First-principles data

In the lab, O3 Ti2 (R-3c) shows a volume of 10.44 Å³/atom (diffraction). When orthorhombic O3 Ti2 (#70) is calculated with r2SCAN+U, the mean atomic volume is 11 Å³/atom.

We ran rev-vdW-DF2 on hexagonal Hf2 S1 (#194) and found that its mean atomic volume is 19 Å³/atom.

When trigonal In14 Mg3 N24 Sn3 Y4 (#143) is calculated with HSEsol, the mean atomic volume is 15 Å³/atom.

When tetragonal Ac1 Cd4 Mg2 (#139) is calculated with r²SCAN, the mean atomic volume is 24 Å³/atom.